Simulation summary

## orthorhombic GeSiO4(110) slab [C222_1], 15.2 Å thin film
vdW-DF-cx results
electron affinity (EA): 4.41 eV

## monoclinic Zn5HgSe6 [Pm], neutral Se-site vacancy (V_Se) (site 3 of 6), supercell size: 24 atoms
HSE06@PBE results
calculated largest energy gap near the Fermi level: 1.550 eV
calculated highest occupied to lowest unoccupied eigenvalue gap: 1.550 eV

## trigonal AlCuAg [P3m1]
PBEsol results
volume: 14.5 Å3/atom

## monoclinic Ga3In9La2 [Cm]
PBEsol results
crystallographic density Dx: 7.321 g/cm3
average nearest-neighbour interatomic distance: 2.808 Å
lattice parameter a: 9.129 Å
cell parameter along the b axis: 9.047 Å
lattice parameter c: 8.350 Å
interaxial angle β in the conventional cell: 90.41 deg

## gallium arsenide (GaAs), (110) slab, 10.0 Å thin film
PBEsol+D3(BJ) results
remark: doubtful: it includes the strain energy of another functional's geometry
specific surface energy: 0.97 J/m²
measured: surface energy = 0.87 J/m² ((110) face, fracture energy, fracture experiments)

## AlGaPAs [I212121]
PBE results
excess enthalpy over a mechanical mixture of P-4m2 Al2PAs and P-4m2 Ga2PAs: 3.304 meV per atom

## cubic magnesium antimonide (Mg3Sb2) [Pn-3m]
PET-OMat-S (machine-learned potential) results
volume: 29.8 Å3/atom
measured: Mg3Sb2 (P-3m1): volume = 26.18 Å³/atom (diffraction)

## monoclinic GeSi2O6 [C2]
PBEsol results
lattice parameter a: 8.666 Å
cell parameter along the b axis: 4.923 Å
lattice parameter c: 5.511 Å

## In5NAs4 [R3m], (11-20) surface, 8.5 Å film
LDA results
IP: 5.16 eV

## trigonal SnSi4C5 [P3m1], substitutional Nb on the Sn site (Nb_Sn), 1-in-4 replacement
PBE results
substitutional energy: -1.21 eV

## orthorhombic TiHfSi4 [F222], neutral Si-site vacancy (V_Si) (14-fold site), supercell size: 36 atoms
r2SCAN results
density of states N(E) averaged over approximately EF ± 0.4 eV: 0.375 states/eV per atom

## gamma-stannous fluoride(001) slab, 8.2 Å thin film
PBEsol results
average nearest-neighbour interatomic distance: 2.074 Å
height difference between the highest and lowest nuclei in the film: 7.001 Å
shortest nearest-neighbor distance: 2.071 Å

## rhombohedral GaInSbAs(11-20) slab [R3m], 10.8 Å thin film
PBEsol results
calculated Eg (direct): 0.555 eV

## hexagonal MoSnS4 [P-6m2], neutral S-site vacancy (V_S) (next to 3 Mo), +2.4% biaxial (0001) strain, 24-atom supercell, elemental reference states
MACE-MPA-0 (machine-learned potential) results
remark: doubtful: it includes the strain energy of another functional's geometry
formation enthalpy: 2.44 eV

## WC-type niobium nitride(11-20) slab, 7.3 Å thin film
PBE results
work function Φ: 3.62 eV
measured: NbN (phase not stated): work function = 3.92 eV

## monoclinic Si2GeN4 [P2_1/m], substitutional C on the N site (C_N) (site 2 of 4), 1-in-16 replacement
revPBE+D3(BJ) results
remark: doubtful: it includes the strain energy of another functional's geometry
substitutional energy: 3.39 eV

## trigonal GaIn5N6 [P3m1], neutral H interstitial (H_i), relative to the pure elements, supercell of 36 atoms
MACE-MPA-0 (machine-learned potential) results
formation enthalpy: 0.19 eV

## rhombohedral HgZnTe2(11-20) slab [R3m], 11.3 Å thin film
r2SCAN+rVV10 results
electron affinity (EA): 4.21 eV

## tetragonal AlGaP2 [P-4m2], neutral antisite P on the Al sublattice (P_Al), supercell size: 32 atoms
HSE06@PBE results
calculated highest occupied to lowest unoccupied eigenvalue gap: 0.451 eV

## trigonal NbSi3C4(11-20) slab [P3m1], 7.8 Å thin film
PBEsol results
work function Φ: 4.26 eV

## tetragonal Al5P4As [I-4]
PBE results
remark: doubtful
average electron effective mass: 0.33 m0

## indium arsenide (InAs), (110) slab, 8.8 Å thin film
LDA results
electron affinity (EA): 4.30 eV
measured: electron affinity = 4.9 eV (single crystal, (110) face, photoelectric threshold minus gap)

## alpha-bismuth(0001) slab, 7.7 Å thin film
PBE results
remark: doubtful: it includes the strain energy of another functional's geometry
specific surface energy: 0.14 J/m²
measured: Bi (phase not stated): mean surface energy = 0.521 J/m² (512 K, in vacuum or argon)

## Hf2TiS3Se3 [Cm], sheet, 1 layer
r2SCAN+D3(BJ) results
IP: 5.96 eV

## hexagonal VInC2 [P6_3mc]
PBEsol results
elastic stiffness constant C33: 228.8 GPa
elastic stiffness constant C44: 34.82 GPa
hole effective mass (harmonic mean over directions): 0.703 m0

## tetragonal MgCd2Se3 [I-4m2]
PBEsol results
heat of formation: -0.78 eV/atom

## TiZrSi2, (100) surface slab, around 8 Å in thickness, indices relative to the ordered structure's axes
WC results
density of states N(E) averaged over approximately EF ± 0.2 eV: 0.579 states/eV per atom

## CuPt-ordered In2AsSb [R3m], (11-20) surface, 11.1 Å film
PBE results
specific surface energy: 0.39 J/m²

## cubic InLiRbCsCl6 [F-43m]
LDA results
average electron effective mass: 0.47 m0

## rhombohedral Al2CdSc4Mg [R-3m]
LDA results
lattice parameter a: 4.790 Å
lattice parameter c: 23.51 Å

## monoclinic Pd2TeS3 [P2_1]
MACE-MPA-0 (machine-learned potential) results
heat of formation: -0.16 eV/atom

## hexagonal Y2O2S [P-3m1]
HSE06@PBE results
calculated bandgap energy: 4.18 eV
measured: band gap = 4.6 eV